{"compound": "trigonal SrCdZn2Si2", "space_group": "P-3m1, no. 164", "method": "HSE06 hybrid DFT", "remark": "without LO-TO splitting", "highest zone-center phonon [cm⁻¹]": 289}
{"compound": "tetragonal CaZr2Ir2", "space_group": "I4/mmm, no. 139", "system": "-3% biaxial strain in the (001) plane", "method": "DFT (PBEsol)", "remark": "without LO-TO splitting", "highest zone-center phonon [cm⁻¹]": 257}
{"compound": "CsZnCuSe2", "space_group": "Cmme", "method": "DFT (PBEsol)", "remark": "without LO-TO splitting", "highest zone-center phonon [cm⁻¹]": 312}
{"compound": "Pb5ZnS3Se3", "space_group": "R3", "method": "r2SCAN meta-GGA", "remark": "without LO-TO splitting", "highest zone-center phonon [cm⁻¹]": 223}
{"compound": "rhombohedral LiLuC2O6", "space_group": "R-3, no. 148", "system": "+1.6% uniaxial strain along [0001]", "method": "DFT (PBEsol)", "remark": "without LO-TO splitting", "highest zone-center phonon [cm⁻¹]": 1431}
{"compound": "trigonal Sn2Cd4SeTe5", "space_group": "P3m1, no. 156", "method": "r2SCAN meta-GGA", "remark": "without LO-TO splitting", "highest zone-center phonon [cm⁻¹]": 145}
{"compound": "trigonal HfV2Rh9", "space_group": "P-3m1, no. 164", "method": "DFT (PBEsol)", "remark": "without LO-TO splitting", "highest zone-center phonon [cm⁻¹]": 272}
{"compound": "tetragonal Hg2STe", "space_group": "P-4m2, no. 115", "system": "+3% biaxial strain in the (001) plane", "method": "r2SCAN meta-GGA", "remark": "without LO-TO splitting", "highest zone-center phonon [cm⁻¹]": 198}
{"compound": "triclinic CoHgC4N4Se3S", "space_group": "P1, no. 1", "system": "on the lattice of CdHgC4N4Se3S", "method": "r2SCAN meta-GGA", "remark": "without LO-TO splitting", "highest zone-center phonon [cm⁻¹]": 2176}
{"compound": "GaB2P3", "space_group": "Imm2", "method": "DFT (PBEsol)", "remark": "without LO-TO splitting", "highest zone-center phonon [cm⁻¹]": 740}
{"compound": "Sc2TaNbGe2", "space_group": "P-4m2", "method": "DFT (PBEsol)", "remark": "without LO-TO splitting", "highest zone-center phonon [cm⁻¹]": 252}
{"compound": "SrMgZn2Si2", "space_group": "P-3m1", "method": "HSE06 hybrid DFT", "remark": "without LO-TO splitting", "highest zone-center phonon [cm⁻¹]": 308}
{"compound": "CdHgZn2Se4", "space_group": "P3m1", "method": "PET-OMAD-S+D3(BJ) (machine-learned potential)", "remark": "without LO-TO splitting", "highest zone-center phonon [cm⁻¹]": 235}
{"compound": "rhombohedral KIBr2", "space_group": "R-3m, no. 166", "method": "r2SCAN meta-GGA", "remark": "without LO-TO splitting", "highest zone-center phonon [cm⁻¹]": 163}
{"compound": "orthorhombic Nb4Ni", "space_group": "Fmmm, no. 69", "method": "DFT (PBEsol)", "remark": "without LO-TO splitting", "highest zone-center phonon [cm⁻¹]": 248}
{"compound": "cubic Mo3Ag", "space_group": "Pm-3n, no. 223", "method": "HSE06 hybrid DFT", "remark": "without LO-TO splitting", "highest zone-center phonon [cm⁻¹]": 232}
{"compound": "rock-salt CaO", "space_group": "Fm-3m", "system": "+1.6% biaxial strain in the (111) plane, other dimensions held", "method": "r2SCAN meta-GGA", "remark": "without LO-TO splitting", "highest zone-center phonon [cm⁻¹]": 261, "observed": "unstrained CaO (Fm-3m): highest zone-centre phonon = 311 cm⁻¹"}
{"compound": "orthorhombic Au2B", "space_group": "Pnnm, no. 58", "method": "HSE06 hybrid DFT", "remark": "without LO-TO splitting", "highest zone-center phonon [cm⁻¹]": 533}
{"compound": "cubic Co3PdC", "space_group": "Pm-3m, no. 221", "method": "r2SCAN meta-GGA", "remark": "without LO-TO splitting", "highest zone-center phonon [cm⁻¹]": 629}
{"compound": "cubic Sc2CuPd", "space_group": "Fm-3m, no. 225", "system": "on the lattice of Sc2PtPd", "method": "PET-MAD-S 1.6 (machine-learned potential)", "remark": "without LO-TO splitting", "highest zone-center phonon [cm⁻¹]": 232}
{"compound": "rhombohedral Mo2N", "space_group": "R-3m, no. 166", "method": "HSE06 hybrid DFT", "remark": "without LO-TO splitting", "highest zone-center phonon [cm⁻¹]": 665}
{"compound": "hcp Co", "space_group": "P6_3/mmc, no. 194", "system": "+3% shear strain between [1-100] and [0001]", "method": "EAM (force field)", "remark": "without LO-TO splitting", "highest zone-center phonon [cm⁻¹]": 322}
{"compound": "CdZn4SeTe4", "space_group": "R3m", "method": "r2SCAN meta-GGA", "remark": "without LO-TO splitting", "highest zone-center phonon [cm⁻¹]": 219}
{"compound": "trigonal V2Mo", "space_group": "P-3m1, no. 164", "method": "DFT (PBEsol)", "remark": "without LO-TO splitting", "highest zone-center phonon [cm⁻¹]": 253}
{"compound": "InB3N4", "space_group": "Cm", "method": "DFT (PBEsol)", "remark": "without LO-TO splitting", "highest zone-center phonon [cm⁻¹]": 1218}
{"compound": "cubic Li2PtH6", "space_group": "Fm-3m, no. 225", "system": "+3.6% biaxial strain in the (001) plane", "method": "r2SCAN meta-GGA", "remark": "without LO-TO splitting", "highest zone-center phonon [cm⁻¹]": 2200}
{"compound": "cubic perovskite BaMoO3", "space_group": "Pm-3m, no. 221", "method": "PET-OMat-S (machine-learned potential)", "remark": "without LO-TO splitting", "highest zone-center phonon [cm⁻¹]": 473}
{"compound": "rhombohedral Ba2ScBiO6", "space_group": "R-3, no. 148", "system": "+2% biaxial strain in the (0001) plane", "method": "r2SCAN meta-GGA", "remark": "without LO-TO splitting", "highest zone-center phonon [cm⁻¹]": 680}
{"compound": "L12 TiPt3", "space_group": "Pm-3m, no. 221", "system": "+1% uniaxial strain along [111]", "method": "PET-OMat-S (machine-learned potential)", "remark": "without LO-TO splitting", "highest zone-center phonon [cm⁻¹]": 171}
{"compound": "hexagonal WMoS4", "space_group": "P-6m2, no. 187", "system": "-3% uniaxial strain along [11-20], other dimensions held", "method": "r2SCAN+D3(BJ)", "remark": "without LO-TO splitting", "highest zone-center phonon [cm⁻¹]": 481}
{"compound": "trigonal NaInS2", "space_group": "P3m1, no. 156", "method": "DFT (PBEsol)", "remark": "without LO-TO splitting", "highest zone-center phonon [cm⁻¹]": 300, "observed": "NaInS2 (rhombohedral layered, R-3m): highest zone-centre phonon = 293 cm⁻¹ (film, 300 K, Raman)"}
{"compound": "rhombohedral In5NP2As2", "space_group": "R3m, no. 160", "system": "-2.4% biaxial strain in the (0001) plane, other dimensions held", "method": "MACE-MPA-0 (machine-learned potential)", "remark": "without LO-TO splitting", "highest zone-center phonon [cm⁻¹]": 522}